Calculated properties

Formula & Symmetry & Case & measured & Functional & Remark & Result \\
\hline
monoclinic ordered CdBr$_{1.25}$Cl$_{0.75}$ & Pm, no. 6 & - & - & r²SCAN+D4 & - & hole mass (harmonic mean over directions) 1.601 m_e; energy of mixing from CdBr2 and CdCl2 in the R-3m structure 3.282 meV/atom \\
tetragonal MgAg$_{2}$ZrSe$_{4}$ & I$\bar{4}$2m, no. 121 & - & - & MACE-MPA-0 (machine-learned potential) & - & bulk modulus 37 GPa \\
Ba2TeCl2 & P-3m1 & - & - & r2SCAN & - & lowest optical phonon at the zone centre (negative if imaginary) 62.18 cm⁻¹; mean lattice thermal conductivity at 300 K 2.734 W/(m K); lattice thermal conductivity across the c axis at 300 K 2.699 W/(m K); lattice thermal conductivity along the c axis at 300 K 2.803 W/(m K); mean lattice thermal conductivity at 300 K with a single isotope of each element 2.755 W/(m K) \\
cubic ZnTiIrGa & F$\bar{4}$3m, no. 216 & cell parameters taken from MgTiIrGa & - & HSE03 & - & calculated smallest direct gap 0.903 eV \\
monoclinic aluminum selenide (Al$_{2}$Se$_{3}$) & Cc, no. 9 & under biaxial strain of +2% in the (001) plane & unstrained Al2Se3 (Cc): volume = 24.63 Å³/atom (diffraction) & r2SCAN & - & volume 26.2 Å³ per atom \\
orthorhombic Ba$_{2}$Bi$_{2}$O$_{7}$ & Imma, no. 74 & - & - & WC & doubtful: it includes the strain energy of another functional's geometry & formation energy -1.67 eV per atom \\
tetragonal ordered CdGe$_{0.5}$Si$_{0.5}$N$_{2}$ & I$\bar{4}$, no. 82 & - & - & r²SCAN+D3(BJ)-ATM & - & hole mass (harmonic mean over directions) 1.088 m_e \\
tetragonal GaAl$_{2}$N$_{3}$ & I4/mmm, no. 139 & under biaxial strain of -0.8% in the (001) plane & GaAl2N3 (alloy, P63mc): refractive index = 2.176 (film, in the basal plane, prism coupling at 632.8 nm) & HSE06+BSE & - & refractive index at 589 nm with excitons 2.359 \\
chalcopyrite cadmium tin arsenide & I$\bar{4}$2d, no. 122 & - & - & N12 & - & volume 28.0 Å³ per atom \\
tetragonal Ti$_{3}$Ir$_{2}$Pt & P4/mmm, no. 123 & under biaxial strain of -1.2% in the (001) plane & - & PET-OMAD-S (machine-learned potential) & - & volume 14.6 Å³ per atom \\
tetragonal Mo$_{5}$Nb$_{3}$ & P4/mmm, no. 123 & - & - & HSE06 & doubtful: it includes the strain energy of another functional's geometry & formation energy -0.14 eV per atom \\
monoclinic SrSbS$_{2}$Cl & C2/m, no. 12 & - & - & DD-r²SCANH & - & calculated band gap 2.72 eV \\